europium sulfide (Eu3S4) in I-43d was studied in revPBE+D3, where its spin contribution to the Eu magnetic moment equals 6.42 Bohr magnetons.
Measurements on Ti2La2O7 (P21) find a = 7.809, b = 5.546, c = 13.014 Å (powder diffraction, on the paper's own axes). Within HSE, layered perovskite Ti2La2O7 in P2_1 is found to have a lattice constant a of 7.737 angstrom, a b lattice parameter of 5.552 angstrom, a c-axis length of 13.111 angstrom and a unit-cell angle β of 98.50 °.
In the lab, Cr3B4 (Immm) shows a = 2.952, b = 2.986, c = 13.02 Å (diffraction, on the paper's own axes). Within r2SCAN0, chromium boride (Cr3B4) in Immm is found to have a lattice constant a of 2.945 angstrom, a b lattice parameter of 3.165 angstrom and a c-axis length of 13.049 angstrom.
Within PBE+D3, corundum-type Mg4Ta2O9 in P-3c1 is found to have a top Γ-point phonon frequency ν_max with the long-range dipole-dipole (LO-TO) correction of 800 cm⁻¹.
europium magnesium antimonide (EuMg2Sb2) in P-3m1 was studied in r2SCAN0, where its spin contribution to the Eu magnetic moment equals 6.99 Bohr magnetons.
Experiment gives WCaO4 (I41/a) a = 5.243, c = 11.376 Å (scheelite, single crystal, single-crystal X-ray diffraction). tetragonal WCaO4 was studied in r²SCAN, where its lattice constant a equals 5.243 angstrom and its c-axis length equals 11.352 angstrom.
Experiment gives CsH (Fm-3m) a volume of 32.40 Å³/atom (diffraction). rock-salt CsH in Fm-3m was studied in rVV10, where its cell volume per atom equals 30.9 A^3/atom.
Experiment gives B4C (R-3m) a shear modulus of 190 GPa (300 K), a Young's modulus of 450 GPa (rhombohedral, 293 K) and a Poisson's ratio of 0.17 (ceramic, hot pressed). Within r2SCAN0, rhombohedral B4C in R-3m is found to have a shear modulus of a randomly oriented polycrystal of 198 GPa, a polycrystalline elastic modulus E of 467 GPa, a ν (polycrystalline) of 0.180, a second-order elastic constant C11 of 545 GPa, a second-order elastic constant C12 of 117 GPa and a second-order elastic constant C13 of 74.2 GPa.
InAgCs2Cl6 double perovskite (geometry: r2SCAN-rVV10) was studied in HISS, where its theoretical E_gap equals 3.03 eV.
As measured, Al2Mg3Si3O12 (Ia-3d) has a band gap of 8.7 eV (pyrope, 300 K, normal-incidence specular reflectance). Within PBE0, pyrope (Al2Mg3Si3O12) (at the r2SCAN geometry) is found to have a theoretical E_gap of 7.81 eV.
Within RPBE, BaV2O6·H2O in P2_12_12_1 (remark: it relaxed far from the starting structure) is found to have a second-order elastic constant C33 of 12.3 GPa, a second-order elastic constant C44 of 7.7 GPa and a second-order elastic constant C66 of 18.0 GPa.
Within r²SCAN, Cs2CdGe3S8 in P212121 is found to have a cohesion energy of 3.53 eV/atom.
In the lab, Pd (Fm-3m) shows a longitudinal speed of sound of 4540 m/s (fcc, 293 K), a transverse speed of sound of 1900 m/s (fcc) and a Debye temperature of 274 K (compiled low-temperature limit). Pd in Fm-3m was studied in GGA-PBEsol, where its longitudinal sound speed equals 4.75 km s⁻¹, its transverse speed of sound equals 2.07 km s⁻¹ and its TD equals 283 K.
tetragonal CsO2 was studied in MS2, where its spin contribution to the O magnetic moment equals 0.32 Bohr magnetons.
Within LAK, MnGeAs2 in I-42d is found to have a spin contribution to the Mn magnetic moment of 4.23 Bohr magnetons.
Experiment gives Rb2Cu2TiS4 (P42/mcm) a band gap of 2.19 eV (optical absorption). rubidium copper titanium sulfide (Rb2Cu2TiS4) in P4_2/mcm (at the r2SCAN geometry) was studied in HSE, where its theoretical E_gap equals 2.64 eV.
As measured, ZrSnS3 (Pnma) has a band gap of 1.16 eV (powder, optical measurement). zirconium tin sulfide (ZrSnS3) in Pnma was studied in r2SCAN0, where its theoretical E_gap equals 2.54 eV.
When WZnO4 (P2/c) is measured, the volume is 11.07 Å³/atom (293 K, diffraction). Within PBE+U, wolframite-type WZnO4 is found to have a cell volume per atom of 11.4 A^3/atom.
In the lab, CoCO3 (R-3c) shows a volume of 9.37 Å³/atom (diffraction). Within r2SCAN+U, spherocobaltite (CoCO3) is found to have a cell volume per atom of 9.4 A^3/atom.
anosovite-type Ta3N5 was studied in vdW-DF3-opt2, where its theoretical E_gap equals 1.20 eV.
Within revTPSS, AlCr2C MAX phase is found to have an E_form of -0.19 eV/atom.
In experiments on FeGe (P213), the Debye temperature is 390 K (cubic B20, single crystal, calorimetric, low-temperature specific heat). B20 FeGe in P213 was studied in DFT-LDA, where its longitudinal sound speed equals 6.27 km s⁻¹, its transverse speed of sound equals 3.52 km s⁻¹ and its TD equals 514 K.
Experiment gives EuK2GeSe5 (P21/c) a band gap of 1.84 eV (monoclinic). Within CAM-B3LYP, EuK2GeSe5 in P2_1/c (geometry: r2SCAN-rVV10) is found to have a theoretical minimum direct band gap of 4.64 eV.
Experiment gives Sr2Bi2O5 (Pnma) a = 14.307 Å (powder XRD, on the paper's own axes). strontium bismuth oxide (Sr2Bi2O5) in Pnma was studied in DFT-LDA, where its lattice constant a equals 13.955 angstrom, its b lattice parameter equals 6.083 angstrom and its c-axis length equals 7.520 angstrom.
Within rev-vdW-DF2, rhenium phosphide (Re2P) in Pnma is found to have an E_form of -0.29 eV/atom.
lithium palladium boride (Li2Pd3B) in P4_332 was studied in revPBE, where its E_form equals -0.46 eV/atom.
In the lab, MnAs (P63/mmc) shows a formation enthalpy of -57.7 kJ/mol (NiAs type, 298 K). α-MnAs in P6_3/mmc was studied in rev-vdW-DF2, where its E_form equals -0.23 eV/atom.
In the lab, Sn2P2S6 (Pc) shows a volume of 22.86 Å³/atom (diffraction). Sn2P2S6 in Pc was studied in HSE (remark: it relaxed far from the starting structure), where its cell volume per atom equals 25.3 A^3/atom.
Experiment gives CoP2 (P21/c) a band gap of 0.34 eV (powder, temperature dependence of resistivity). Within vdW-DF2, cobalt phosphide (CoP2) in P2_1/c is found to have a theoretical minimum direct band gap of 0.41 eV.
As measured, TiB (Pnma) has a = 6.14, b = 3.06, c = 4.57 Å (polycrystal, Debye-Scherrer X-ray powder diffraction, on the paper's own axes). Within BLYP, B27-TiB is found to have a lattice constant a of 6.180 angstrom, a b lattice parameter of 3.069 angstrom and a c-axis length of 4.617 angstrom.
Within HSE06+D3, platinum boride (Pt2B) in P6_3/mmc is found to have a magnetic moment per atom of 0.00 Bohr magnetons per atom.
Experimentally, CuB2O4 (I-42d) has a = 11.506, c = 5.644 Å (tetragonal). CuB2O4 in I-42d was studied in r2SCAN+D4, where its lattice constant a equals 11.461 angstrom and its c-axis length equals 5.611 angstrom.